Calculated properties

- Co3Sn2 (P4/mmm, tetragonal), lattice fixed to that of Co3Ga2: DFT-PBEsol highest spin magnetic moment among all atomic sites 1.372 μB
- Pb2FeNbO6 (Fm-3m, cubic), +1.6% [110] uniaxial strain: DFT-HSE06 (remark: not the ground state) highest spin magnetic moment among all atomic sites 4.244 μB, strain energy per atom 2.047 meV/atom, uniaxial stress (+ tensile, − compressive) 3.445 GPa; vs lab value: unstrained PbFe0.5Nb0.5O3 (alloy, rhombohedral perovskite, R3): ordered moment = 0.8 μB (polycrystal, for Fe, 77 K, neutron diffraction)
- GdCdAsO (P4/nmm, tetragonal), -1.6% isotropic strain within the (001) plane: DFT-r2SCAN highest spin magnetic moment among all atomic sites 6.752 μB, strain energy per atom 5.751 meV/atom, avg. in-plane stress (+ = tension) -2.964 GPa
- Cr2CdC (Cm), spins parallel: DFT-r2SCAN (remark: doubtful) highest spin magnetic moment among all atomic sites 1.642 μB
- Cr4SnS8 (F-43m, cubic), noncollinear tetrahedral spin configuration: DFT (LDA) highest spin magnetic moment among all atomic sites 2.368 μB, relative energy (ferromagnetic start = 0) 20.55 meV per Cr atom
- europium hydride chloride (P4/nmm, tetragonal), +0.5% [110] uniaxial strain: MVS highest spin magnetic moment among all atomic sites 6.626 μB
- La6IrO12 (R-3, rhombohedral): EV93 highest spin magnetic moment among all atomic sites 1.615 μB
- copper(II) hexafluorozirconate (R-3, rhombohedral): HSE06+D3(BJ) highest spin magnetic moment among all atomic sites 0.884 μB
- BaFeTeO6 (P312, trigonal): M08-SO highest spin magnetic moment among all atomic sites 2.344 μB
- CaFeOSe (P2_1, monoclinic): GAM highest spin magnetic moment among all atomic sites 3.364 μB; vs lab value: CaFeOSe (Cmc21): ordered moment = 3.52 μB (for Fe, 5 K, powder neutron diffraction)
- MgVO3 (Cmcm, orthorhombic), +1.6% isotropic strain within the (100) plane: vdW-DF2 highest spin magnetic moment among all atomic sites 0.971 μB
- Cr3GaHfSe8 (R3m, rhombohedral), two-up, one-down spin sequence: DFT-PBEsol highest spin magnetic moment among all atomic sites 2.768 μB, relative energy (ferromagnetic start = 0) 23.56 meV per Cr atom